First-principles data

With r²SCAN+D3(BJ), we obtain for BiSbTe3 (C2/m) a computed smallest direct gap of 0.190 eV. Calculations on a neutral O vacancy (next to 1 Ge and 2 Sn) in SnGeO4 (Cmmm) (24-atom cell, from the pure elements) with DFT-LDA yield a formation energy of 4.38 eV. Calculations on the (11-20) surface plane of NiTeSe (P3m1) (t_film = 7.4 Å) with revPBE yield a surface energy of 0.58 J/m². Calculations on the (001) surface plane of δ-HfN (t_film = 13.6 Å) with GGA-PBEsol yield a work function of 2.45 eV. Measurements on HfN (Fm-3m) find a work function of 3.7 eV. With DFT-LDA, we obtain for the (11-20) surface plane of alpha-GeTe (t_film = 16.9 Å) a computed band gap of 0.64 eV. As measured, bulk GeTe (distorted rock salt, R3m) has a band gap of 0.6 eV. With GGA-PBEsol, we obtain for CdSbS2Br (C2/m) a lattice constant a of 12.84 Å, a lattice constant b of 3.923 Å, a lattice constant c of 9.484 Å, a density of 5.259 g/cm³, a mean distance to the nearest neighbour of 2.586 Å and a β of the conventional cell of 91.41 °. When it is measured, a = 12.938 Å (293.15 K, X-ray diffraction, on the paper's own axes). With GGA-PBEsol, we obtain for the (11-20) surface plane of MgSiN2 (P3m1) (t_film = 9.3 Å) a mean distance to the nearest neighbour of 1.767 Å, a distance between the film's outermost nuclei of 8.371 Å and a shortest distance between two atoms of 1.630 Å. Calculations on a (110)-oriented film of SiS2 (approximately 14 Å thick, with O on the outermost S sites) with GGA-PBE yield an electron affinity of 4.38 eV.